Simulation summary

compound & space group & lab value & method & formation energy [eV/atom] \\
\hline
MnRuAs$_{2}$ & #31 & - & r²SCAN & -0.4 \\
Sr$_{23}$Hf$_{4}$SnO$_{32}$ & #65 & - & r²SCAN & -3.1 \\
CoP & Pnma & formation enthalpy = -35 kcal/mol (298 K) & r2SCAN+rVV10 & -0.5 \\
Al5As3S3 & Pmm2 & - & HSE06 & -0.9 \\
Mg5CdO6 & C2/m & - & r2SCAN+rVV10 & -2.7 \\
Sc$_{5}$Se$_{3}$ & #62 & - & r2SCAN+rVV10 & -1.3 \\
Pt$_{2}$Sn & #62 & - & r²SCAN & -0.4 \\
K8Li31Al8O32 & P1 & - & r²SCAN & -2.3 \\
Pd$_{2}$Zn & #139 & - & r²SCAN & -0.5 \\
FeCrTeO$_{6}$ & #102 & - & r²SCAN & -1.7 \\
Nd$_{2}$O$_{2}$S & #164 & formation enthalpy = -1734 kJ/mol, or -3.594 eV/atom (powder, average of compiled experimental values) & HSE06 & -3.2 \\
Ce$_{2}$Cu$_{2}$Zn & #12 & - & r²SCAN & -0.2 \\